Simulation summary

- Cs2Hg3S4 [Ibam, #72]: PBE lattice constant a 6.448 Å, lattice constant b 11.980 Å, lattice constant c 14.652 Å [measured: a = 6.278, b = 11.601, c = 14.431 Å (293 K, diffraction, on the paper's own axes)]
- spinel LiTi2O4: MS2 energy of formation -2.97 eV per atom
- B2 ScRu [Pm-3m, #221]: r2SCAN+D4 volume 16.1 Å³ per atom [measured: volume = 16.43 Å³/atom (diffraction)]
- MnNi [P4/mmm, #123]: vdW-DF3-opt2 spin moment of Mn 2.93 μB, spin moment of Ni 0.00 μB [measured: MnNi (ordered, alternate (001) Ni and Mn layers): ordered moment = 4 μB (for Mn, neutron diffraction)]
- LiYF4 [I41/a, #88]: LDA (remark: the highest polar mode's) TO phonon at Γ 478 cm⁻¹
- half-Heusler LaPdBi: vdW-DF3-opt2 energy of formation -0.98 eV per atom
- CoSb3 skutterudite: r2SCAN+rVV10 volume 22.9 Å³ per atom [measured: volume = 23.05 Å³/atom (diffraction)]
- ZnAl2O4 spinel [Fd-3m, #227]: RPBE (remark: the highest of several) LO phonon at Γ 773 cm⁻¹
- chalcopyrite CuGaTe2 [I-42d, #122], after r2SCAN+rVV10 structural relaxation: CAM-B3LYP computed least direct gap 3.70 eV [measured: band gap = 1.23 eV (chalcopyrite)]
- Ta2AlC MAX phase [P63/mmc]: PBEsol, Reuss's bound at 300 K, on the crystal relaxed again in that bulk modulus 198 GPa [measured: bulk modulus = 251 GPa (by compression in a diamond-anvil cell)]
- MgNi3C [Pm-3m]: AM05 spin moment of Ni 0.00 μB
- Heusler Pd2HfAl [Fm-3m]: vdW-DF3-opt2 longitudinal speed of sound 4.23 km/s, transverse speed of sound 1.34 km/s, Debye temperature 179 K [measured: Debye temperature = 177 K (cubic Heusler, calorimetric, heat capacity)]